First-principles data

## W3NbS4Te4 (space group P3m1)
r2SCAN+D3(BJ) results
a: 3.383 angstrom
lattice parameter c: 26.22 angstrom
volumetric mass density: 8.200 g/cm3
mean NN distance: 2.536 angstrom
shortest W–X distance (X in the first shell): 2.434 angstrom
longest W–neighbour distance in the first coordination sphere: 2.716 angstrom

## monoclinic ordered RuSi0.25Ge0.75 (space group Pm), under an applied pressure of 6 GPa
GGA-PBEsol results
a: 5.864 angstrom
unit-cell parameter b: 2.961 angstrom
lattice parameter c: 6.365 angstrom
volumetric mass density: 9.769 g/cm3
mean NN distance: 2.451 angstrom
average Ru-site bond length (10 nearest neighbors): 2.657 angstrom

## monoclinic Cr2Bi2Cu2O9 (space group P21/c)
PBE+U results
a: 5.957 angstrom
unit-cell parameter b: 9.333 angstrom
lattice parameter c: 7.999 angstrom
β angle of the conventional unit cell: 90.50 deg

## trigonal Al2Ti4CN (space group P-3m1)
GGA-PBEsol results
a: 3.008 angstrom
lattice parameter c: 13.57 angstrom
volumetric mass density: 4.239 g/cm3
mean NN distance: 2.267 angstrom
shortest Al–X distance (X in the first shell): 2.830 angstrom
longest Al–neighbour distance in the first coordination sphere: 3.008 angstrom
measured: Ti2AlC0.5N0.5 (alloy, 211 MAX phase, P63/mmc): density 4.2 g/cm³

## orthorhombic CrO3 (space group Ama2)
r2SCAN+D3(BJ) results
a: 5.722 angstrom
unit-cell parameter b: 8.299 angstrom
lattice parameter c: 4.691 angstrom
volumetric mass density: 2.981 g/cm3
longest Cr–neighbour distance in the first coordination sphere: 1.751 angstrom
measured: a = 5.743, b = 8.557, c = 4.789 Å (diffraction, on the paper's own axes), density 2.82 g/cm³ (orthorhombic, X-ray)

## orthorhombic ordered W0.5Mo0.5S0.5Te1.5 (space group Pmc21), +3% (001) biaxial strain
rev-vdW-DF2 results
a: 3.540 angstrom
unit-cell parameter b: 6.121 angstrom
lattice parameter c: 13.76 angstrom
volumetric mass density: 7.739 g/cm3
mean NN distance: 2.595 angstrom
shortest Te–X distance (X in the first shell): 2.730 angstrom

## GeZr2O6 (space group C2), +1.5% uniaxial strain along [001]
GGA-PBE results
a: 9.969 angstrom
unit-cell parameter b: 6.047 angstrom
lattice parameter c: 6.504 angstrom
volumetric mass density: 2.975 g/cm3
mean NN distance: 1.853 angstrom
shortest O–X distance (X in the first shell): 1.774 angstrom

## SnSi3CGe3 (space group Pm), +1% biaxial strain in the (001) plane
r²SCAN results
a: 6.691 angstrom
unit-cell parameter b: 3.818 angstrom
lattice parameter c: 6.700 angstrom
volumetric mass density: 4.457 g/cm3
mean NN distance: 2.215 angstrom
shortest Sn–X distance (X in the first shell): 2.263 angstrom

## orthorhombic NbTa2Si6 (space group C222), +1.2% [010] uniaxial strain
GGA-PBEsol results
a: 4.758 angstrom
unit-cell parameter b: 8.363 angstrom
lattice parameter c: 6.554 angstrom
volumetric mass density: 7.938 g/cm3
mean NN distance: 2.569 angstrom
shortest Ta–X distance (X in the first shell): 2.605 angstrom

## Zn2BiNbN4 (space group Pm), +0.75% biaxial strain in the (010) plane
GGA-PBEsol results
a: 5.370 angstrom
unit-cell parameter b: 3.167 angstrom
lattice parameter c: 6.235 angstrom
volumetric mass density: 7.654 g/cm3
mean NN distance: 2.009 angstrom
shortest N–X distance (X in the first shell): 1.812 angstrom

## rhombohedral BiSb (space group R3m), +1.5% [0001] uniaxial strain
LDA results
a: 4.379 angstrom
lattice parameter c: 11.40 angstrom
volumetric mass density: 8.701 g/cm3
mean NN distance: 2.974 angstrom
shortest Bi–X distance (X in the first shell): 2.974 angstrom
longest Bi–neighbour distance in the first coordination sphere: 3.374 angstrom
measured: unstrained BiSb (R-3m): density 8.392 g/cm³ (284.15 K, specific gravity of Bi-Sb alloy)

## hexagonal Tl2Fe3Ho (space group P6/mmm)
GGA-PBE results
a: 9.361 angstrom
lattice parameter c: 4.462 angstrom

## tetragonal ordered Hf0.5Zr0.25Ti0.25O2 (space group P-42m)
LDA results
a: 4.986 angstrom
lattice parameter c: 5.000 angstrom
volumetric mass density: 8.337 g/cm3
mean NN distance: 1.977 angstrom
shortest Ti–X distance (X in the first shell): 1.852 angstrom
longest Ti–neighbour distance in the first coordination sphere: 1.852 angstrom

## monoclinic CdSbS2Br (space group C2/m)
r²SCAN results
a: 13.06 angstrom
unit-cell parameter b: 3.942 angstrom
lattice parameter c: 9.813 angstrom
volumetric mass density: 4.973 g/cm3
mean NN distance: 2.601 angstrom
β angle of the conventional unit cell: 91.61 deg
measured: a = 12.938 Å (293.15 K, X-ray diffraction, on the paper's own axes)

## tetragonal Ge5Si (space group I-4m2)
GGA-PBEsol results
a: 3.979 angstrom
lattice parameter c: 16.87 angstrom
volumetric mass density: 4.863 g/cm3
mean NN distance: 2.429 angstrom

## rhombohedral MoNb4CN4 (space group R3m), under an applied pressure of 7.5 GPa
r²SCAN results
a: 3.111 angstrom
lattice parameter c: 37.59 angstrom
volumetric mass density: 8.471 g/cm3
mean NN distance: 2.170 angstrom
average Mo-site bond length (6 nearest neighbors): 2.173 angstrom

## orthorhombic CuSiO3 (space group Pmn21), under an applied pressure of 0.5 GPa
PBE+D3(BJ) results
a: 2.845 angstrom
unit-cell parameter b: 4.426 angstrom
lattice parameter c: 9.535 angstrom
volumetric mass density: 3.863 g/cm3
mean NN distance: 1.666 angstrom
shortest Cu–X distance (X in the first shell): 1.804 angstrom

## TaNi3 (space group Pmmn), -1.2% uniaxial strain along [010]
GGA-PBE results
a: 4.261 angstrom
unit-cell parameter b: 5.053 angstrom
lattice parameter c: 4.570 angstrom
volumetric mass density: 12.05 g/cm3
mean NN distance: 2.526 angstrom
shortest Ni–X distance (X in the first shell): 2.524 angstrom
measured: TaNi3 (Pmmn): a = 4.24, b = 5.1, c = 4.52 Å (diffraction, on the paper's own axes)

## monoclinic MoNb2ZrN4 (space group Cm), +3% (100) biaxial strain
r²SCAN results
a: 12.47 angstrom
unit-cell parameter b: 3.085 angstrom
lattice parameter c: 5.248 angstrom
volumetric mass density: 7.728 g/cm3
mean NN distance: 2.230 angstrom
shortest Zr–X distance (X in the first shell): 2.277 angstrom

## hexagonal ordered Ta0.5Nb0.5N (space group P-6m2)
GGA-PBEsol results
a: 2.930 angstrom
lattice parameter c: 17.19 angstrom
volumetric mass density: 11.77 g/cm3
mean NN distance: 2.214 angstrom

## orthorhombic MnVZr (space group Imma), +0.75% [010] uniaxial strain
GGA-PBE results
a: 5.055 angstrom
unit-cell parameter b: 5.218 angstrom
lattice parameter c: 7.032 angstrom
volumetric mass density: 7.060 g/cm3
mean NN distance: 2.651 angstrom
shortest Mn–X distance (X in the first shell): 2.527 angstrom

## AgP2 (space group P21/c)
GGA-PBEsol results
a: 6.141 angstrom
unit-cell parameter b: 5.020 angstrom
lattice parameter c: 7.759 angstrom
volumetric mass density: 5.146 g/cm3
mean NN distance: 2.282 angstrom
β angle of the conventional unit cell: 113.6 deg
measured: a = 6.217, b = 5.059, c = 7.806 Å (on the paper's own axes), density 5.01 g/cm³

## HfGeO4 (space group P-421m), +1.2% biaxial strain in the (001) plane
GGA-PBEsol results
a: 4.670 angstrom
lattice parameter c: 6.084 angstrom
volumetric mass density: 7.889 g/cm3
mean NN distance: 1.936 angstrom
shortest Hf–X distance (X in the first shell): 2.052 angstrom
longest Hf–neighbour distance in the first coordination sphere: 2.088 angstrom

## orthorhombic Al2InLa2Sb (space group Imm2)
GGA-PBEsol results
a: 4.460 angstrom
unit-cell parameter b: 4.496 angstrom
lattice parameter c: 15.65 angstrom
volumetric mass density: 6.014 g/cm3
mean NN distance: 2.849 angstrom
shortest Al–X distance (X in the first shell): 2.559 angstrom